When CuGaTe₂ in Pm, monoclinic (+1.6% biaxial strain parallel to (001), zero out-of-plane strain) is calculated with HSE06+D3(BJ), the computed lowest direct bandgap is 0.904 eV. Experimentally, unstrained CuGaTe2 (chalcopyrite, I-42d) has a band gap of 1.23 eV.
We ran DFT (LDA) on NaBH₄ in Cmcm, orthorhombic and found that its computed lowest direct bandgap is 6.414 eV.
We ran M06-HF on CuAg3Hg2Si2S8 in P1 (at 0.5 GPa) and found that its computed lowest direct bandgap is 7.009 eV.
When CS₁₄ in R3̄m, rhombohedral (at a pressure of 1.5 GPa) is calculated with HSE06+D3(BJ), the computed lowest direct bandgap is 3.351 eV.
When C₁₀H₁₅N₃O₈ in P1, triclinic (at a pressure of 4 GPa) is calculated with HSE06+D3, the computed lowest direct bandgap is 5.635 eV.
When Sr3Al3Si2SbO14 in P321 is calculated with DFT-HSE06, the computed lowest direct bandgap is 6.070 eV.
When Al₄S₄TeSe in Cm, monoclinic is calculated with HSE06+D3, the computed lowest direct bandgap is 1.991 eV.
We ran DFT-r2SCAN on Au₂CdSiS₃Se in Cm, monoclinic and found that its computed lowest direct bandgap is 1.228 eV.
We ran LC-ωPBE on Se in C2/c, monoclinic (+0.5% biaxial strain parallel to (001)) and found that its computed lowest direct bandgap is 6.774 eV. Measurements on unstrained Se (P3221) find a smallest direct gap of 1.95 eV (at an unstated temperature).
When tetragonal SrHfO₃ in I4/mcm, tetragonal (uniaxially strained by -0.75% along [110]) is calculated with r2SCAN0, the computed lowest direct bandgap is 6.832 eV. Experimentally, SrHfO3 (Pnma) has a band gap of 6.1 eV (film, spectroscopic ellipsometry).
We ran DD-r2SCANH on SrSnZr₂O₆ in R3, rhombohedral (at a pressure of 8 GPa) and found that its computed lowest direct bandgap is 4.535 eV.
We ran r2SCAN+rVV10 on Sc₂SeTe₂ in R3m, rhombohedral (+2.4% biaxial strain parallel to (0001)) and found that its computed lowest direct bandgap is 1.332 eV.